Computed values

Q: What does rVV10 give for In2 Pb2 S1 Te4 (space group P-3m1)?
A: The volume is 32 Å³/atom.

Task: estimate the DFT (PBEsol) result for rock-salt GeSe (space group Fm-3m).
Answer: volume 21 Å³/atom
Experiment gives GeSe (Pnma) a volume of 22.91 Å³/atom (diffraction).